| compound | symmetry | theory | bulk modulus K [GPa] | expt. |
|---|---|---|---|---|
| Ni₇Pd | Fm-3m, no. 225 | DFT (r2SCAN) | 194 | - |
| Y₈ZrN₆ | R-3, no. 148 | r2SCAN+rVV10 | 111 | - |
| AuAl | Pnma | DFT (r2SCAN) | 116 | - |
| ScNi₄P₃ | Amm2, no. 38 | DFT (r2SCAN) | 163 | - |
| 1:2 ordered perovskite barium zinc tantalate | - | DFT (r2SCAN) | 152 | - |
| Nb3Ga | P42/n | r2SCAN+rVV10 | 175 | Nb3Ga (Pm-3n): bulk modulus 198 GPa (powder) |
| ErV₃O₉ | C2/c, no. 15 | r2SCAN+U | 30 | - |
| PbBi₂S₄ | R-3m, no. 166 | r2SCAN+rVV10 | 39 | PbBi2S4 (galenobismutite, Pnma): bulk modulus 51 GPa (single crystal, third-order Birch-Murnaghan fit to 20.9 GPa, X-ray diffraction under pressure) |
| ScTi₂Pb | Cmcm, no. 63 | DFT (PBEsol) | 91 | - |
| Y₃ZnC₃ | P4/mmm, no. 123 | r2SCAN+D4 | 114 | - |
| FeHf₁₄ZrO₃₂ | P1, no. 1 | DFT (r2SCAN) | 205 | - |
| BaCu₂Ga | R-3m, no. 166 | DFT (PBEsol) | 56 | - |
| PrTcAl | Imma | DFT (r2SCAN) | 111 | - |
| pyrite copper ditelluride | - | DFT (r2SCAN) | 54 | - |
| double perovskite strontium nickel tungstate | I4/m, no. 87 | r2SCAN+U+rVV10 | 160 | - |
| GdNi₂Sn | Pmma, no. 51 | DFT (r2SCAN) | 93 | - |
| Y₇Mn₈ScTe₈O₄₈ | P-1, no. 2 | r2SCAN+U | 152 | - |
| Ag2AsSe3 | Imm2 | r2SCAN+rVV10 | 44 | - |
| BaZnGeS₄ | I222, no. 23 | DFT (r2SCAN) | 34 | - |
| PtSnSe | P2₁3, no. 198 | r2SCAN+rVV10 | 122 | - |
| TlSmS₂ | R-3m, no. 166 | r2SCAN+rVV10 | 51 | - |
| MgIr₂Si | P4/mmm, no. 123 | DFT (r2SCAN) | 191 | - |
| Na₁₅Pb₄ | I-43d, no. 220 | DFT (r2SCAN) | 15 | - |
| Cu₂BeGeTe₄ | I-4, no. 82 | DFT (r2SCAN) | 57 | - |
| Sc3Fe8Al | R3m | DFT (r2SCAN) | 117 | - |
| Zr₄CuAl | P4/mmm, no. 123 | DFT (r2SCAN) | 105 | - |
| Co₂NbGa | P4/mmm, no. 123 | r2SCAN+rVV10 | 196 | - |
| La₂InO₂ | I4/mmm, no. 139 | DFT (r2SCAN) | 56 | - |
| Lu₈Y₇FeO₁₆(O₂)₈ | Cm, no. 8 | DFT (r2SCAN) | 164 | - |
| Ru₅Si₃ | Pbam, no. 55 | DFT (PBEsol) | 276 | - |
| YSc₅N₆ | C2/m, no. 12 | DFT (r2SCAN) | 203 | - |
| Sm₂ZrS₅ | Pnma, no. 62 | r2SCAN+rVV10 | 91 | - |